According to HSE06, orthorhombic FeTi$_2$Si$_2$ in Immm has a volume of 14 Å³ per atom. At the PET-OMat-S (machine-learned potential) level, monoclinic Li$_2$ZnSiS$_2$Te$_2$ in C2 shows a volume of 24 Å³ per atom. According to CHGNet 0.3.0 (machine-learned potential), Cs$_2$AgBiBr$_6$ double perovskite (under biaxial strain of +3% in the (111) plane) has a volume of 38 Å³ per atom. At the SevenNet-l3i5 (machine-learned potential) level, cubic K$_3$AlF$_6$ (under biaxial strain of -2% in the (001) plane) shows a volume of 16 Å³ per atom. In the lab, C6H4S4 (P21/c) at ambient pressure shows a volume of 13.96 Å³/atom (150 K, diffraction). At the rVV10 level, monoclinic C$_6$H$_4$S$_4$ in P2$_1$/c (pressurized to 3 GPa) shows a volume of 12 Å³ per atom. According to PBEsol, orthorhombic VNiAs in Pnma (under uniaxial strain of +1% in the [100] direction) has a volume of 13 Å³ per atom. Experimentally, HgSe (F-43m) at ambient pressure has a volume of 28.07 Å³/atom (diffraction). At the r2SCAN level, rock-salt HgSe in Fm-3m (at 1.5 GPa) shows a volume of 23 Å³ per atom. According to r2SCAN, rhombohedral AlGa$_4$NP$_4$ in R3m (under biaxial strain of -4.5% in the (0001) plane) has a volume of 17 Å³ per atom. At the SevenNet-l3i5 (machine-learned potential) level, Sc2Fe2CoAl in C2/m (+2% biaxial strain in the (100) plane) shows a volume of 15 Å³ per atom. According to rMS-RPBEl, orthorhombic ScPtPdCu in Pmmm has a volume of 15 Å³ per atom. According to r2SCAN, rhombohedral In$_2$NSb in R3m has a volume of 24 Å³ per atom. At the PET-MAD-S 1.6 (machine-learned potential) level, trigonal GaAlPAs in P3m1 shows a volume of 22 Å³ per atom. According to revTPSS, monoclinic ordered Sn$_{0.5}$Ge$_{0.5}$ in C2/m (under biaxial strain of -3.6% in the (010) plane) has a volume of 21 Å³ per atom. Experiment gives C4H6I2N2Zn (Cmcm) at ambient pressure a volume of 17.37 Å³/atom (220 K, diffraction). According to LDA, orthorhombic C$_4$H$_6$I$_2$N$_2$Zn in Cmcm (pressurized to 2 GPa) has a volume of 14 Å³ per atom. According to HSE06, monoclinic Zn$_4$Sn$_3$SiP$_8$ in C2 (under biaxial strain of +1.2% in the (001) plane) has a volume of 22 Å³ per atom. According to r2SCAN, rhombohedral WTa$_2$VC$_3$ in R3m has a volume of 11 Å³ per atom. At the r2SCAN level, tetragonal Sc$_5$InN$_6$ in P4/mmm (under biaxial strain of -3% in the (001) plane) shows a volume of 11 Å³ per atom. At the PET-OMat-S (machine-learned potential) level, Mg2Cd2S3Se in C2 shows a volume of 25 Å³ per atom. At the PBEsol level, monoclinic Mg$_2$ZnHgSe$_4$ in Cm (under uniaxial strain of -1% in the [100] direction) shows a volume of 26 Å³ per atom. According to EAM (force field), orthorhombic Fe$_3$PtNi$_4$ in Pmmm has a volume of 11 Å³ per atom. According to PET-OMat-S+D3(BJ) (machine-learned potential), AgCuIn2Te4 in I-42m has a volume of 32 Å³ per atom. At the PET-OMAD-S (machine-learned potential) level, monoclinic La$_3$Pt$_3$InGaSn in Pm shows a volume of 23 Å³ per atom. According to BLYP, monoclinic ZrW$_2$AlC$_4$ in C2/m has a volume of 11 Å³ per atom. According to rev-vdW-DF2, HfZrV2Se2Te6 in Pm has a volume of 26 Å³ per atom. According to HSE06, Li7Ga in P-1 has a volume of 18 Å³ per atom. According to PET-OMat-S (machine-learned potential), monoclinic FeCo$_2$Pt$_4$Ni in P2/m (under biaxial strain of +1% in the (100) plane) has a volume of 14 Å³ per atom. At the revTPSS level, rhombohedral InGaMgO$_4$ in R3m (under biaxial strain of -1.6% in the (0001) plane) shows a volume of 12 Å³ per atom. At the r2SCAN+D3(BJ) level, triclinic PdSe$_2$Br$_6$ in P$\bar{1}$ shows a volume of 31 Å³ per atom. At the PBEsol level, orthorhombic MnFe$_3$Al$_2$ in Cmmm (pressurized to 6 GPa) shows a volume of 11 Å³ per atom. At the HSE06 level, hexagonal Pd$_2$Si$_3$ in P6$_3$/mmc shows a volume of 16 Å³ per atom. According to MS1, cubic NbAgCu$_4$ in F$\bar{4}$3m has a volume of 13 Å³ per atom. According to r2SCAN, rhombohedral InGa$_6$N$_7$ in R3m has a volume of 12 Å³ per atom.